First-principles data

- tetradymite-type Sb2SeTe2, -1.6% (0001) biaxial strain: PET-OMAD-S+D3(BJ) (machine-learned potential) energy relative to the unstrained cell 2.322 meV/atom, mean in-plane stress, positive in tension -0.843 GPa
- NaLiBi2F12 (R-3m): SevenNet-0 (machine-learned potential) volume 18.7 Å³ per atom
- ordered AlP0.8As0.2 (R3m): GGA-PBE calculated band gap 1.34 eV
- BaAg2Pb (R-3m): GGA-PBE volume 30.7 Å³ per atom
- Mg2HfTiO6 (Fm-3m): SevenNet-0 (machine-learned potential) volume 12.4 Å³ per atom
- RbNaGeAs2 (Ima2): GGA-PBE (remark: doubtful) hole mass (harmonic mean over directions) 1.799 m_e
- Fe2CoNi (P4/mmm): revTPSS calculated band gap 0.00 eV
- TaWMo2S8 (P3m1): PBE+D3(BJ) energy of formation -1.02 eV per atom
- Ba2ZrTiO6 (Pmm2), +0.75% strain applied along the [001] axis: LAK mean electron mass 2.27 electron masses
- ordered Sn1.5Ge0.5C (P3m1), under an applied pressure of 4 GPa: GGA-PBE density of states within about 0.4 eV of the Fermi level 0.193 states/eV per atom
- Mn (I4/mmm): GGA-PBE density 7.922 g/cm³, mean distance to the nearest neighbour 2.514 Å, lattice constant a 2.581 Å, lattice constant c 3.456 Å, mean distance from the Mn site to its 12 nearest neighbours 2.536 Å [measured: Mn (body-centered tetragonal, I4/mmm): a = 3.023, c = 2.92 Å (film, pseudomorphic on V(001), up to 15 A thick); Mn (α, I-43m): density 7.47 g/cm³ (293 K)]
- ordered HgSe0.8Te0.2 (I-4m2): Stillinger-Weber (force field) shear modulus (Hill average) 17.22 GPa, Young's modulus (Hill average) 46.23 GPa, elastic constant C11 72.13 GPa, elastic constant C12 32.71 GPa, elastic constant C13 40.80 GPa, elastic constant C33 67.13 GPa
- CuO (P4_2/mmc), in the AgO lattice: r²SCAN density of states within about 0.2 eV of the Fermi level 0.626 states/eV per atom, mean Fermi velocity 2.701 10⁵ m/s
- VRu2NiSi4 (Pm), in the HfRu2NiSi4 lattice: WC (remark: doubtful: the average over energy may be far from the value at the Fermi level itself, and can even change the other way) density of states within about 0.2 eV of the Fermi level 0.590 states/eV per atom
- ordered Zr0.5Ti0.5O2 (F-43m): GW (G0W0@PBE) calculated band gap 6.23 eV [measured: Zr0.5Ti0.5O2 (alloy, Pbcn): band gap 3.65 eV (diffuse reflectance at room temperature)]
- TmHg (Pm-3m): r²SCAN net moment 0.75 μB per atom